{"compound": "Ca1 Fe2 Si2", "space_group": "I4/mmm", "system": "at 2 GPa", "method": "r2SCAN+SOC", "D(E) averaged from about 0.2 eV below to about 0.2 eV above EF [states/eV per atom]": 0.414, "maximum spin magnetic moment on a single atom [Bohr magnetons]": 2.208, "magnitude of the largest atomic orbital magnetic moment [Bohr magnetons]": 0.057}
{"compound": "InGa2BP4", "space_group": "Amm2", "method": "r2SCAN meta-GGA", "atomic volume [Å3/atom]": 19.3}
{"compound": "Cd1 Mg4 O6 Zn1", "space_group": "C2", "system": "-1% uniaxial strain parallel to [010]", "method": "HSE06 hybrid DFT", "calculated smallest valence-to-conduction band gap at the same k-point [eV]": 3.975, "orientationally averaged effective hole mass (harmonic average) [mₑ]": 0.886, "strain energy per atom [meV/atom]": 0.878, "axial stress under uniaxial loading (tensile positive) [GPa]": -2.647}
{"compound": "Al6 Co2 Ir1 Rh2 Ru1", "space_group": "Pmm2", "system": "Pmm2 chemical order, 33% hetero-pairs", "method": "r2SCAN meta-GGA", "atomic volume [Å3/atom]": 12.6}
{"compound": "Co6 Ni1 Pd1", "space_group": "Pm", "method": "PBEsol+DMFT", "long-time d-shell moment in the paramagnet (maximum over sites) [Bohr magnetons]": 0.951, "maximum short-time (τ = 0) d-shell moment [Bohr magnetons]": 1.673, "m*/m_band": 2.402}
{"compound": "Ca2 Sr1 Te3", "space_group": "P-3m1", "method": "r2SCAN meta-GGA", "orientationally averaged effective hole mass (harmonic average) [mₑ]": 0.360, "optical transition energy (median) [eV]": 5.378}
{"compound": "C2 N3 Ti8", "space_group": "C2/m", "method": "CHGNet 0.3.0 (machine-learned potential)", "atomic volume [Å3/atom]": 11.9}
{"compound": "Ba3 O9 W2", "space_group": "R-3m", "system": "at 1.5 GPa", "method": "MACE-MPA-0+D3(BJ) (machine-learned potential)", "atomic volume [Å3/atom]": 14.4, "experimental value": "Ba3 O9 W2 (R-3c) at ambient pressure: volume = 14.80 Å³/atom (diffraction)"}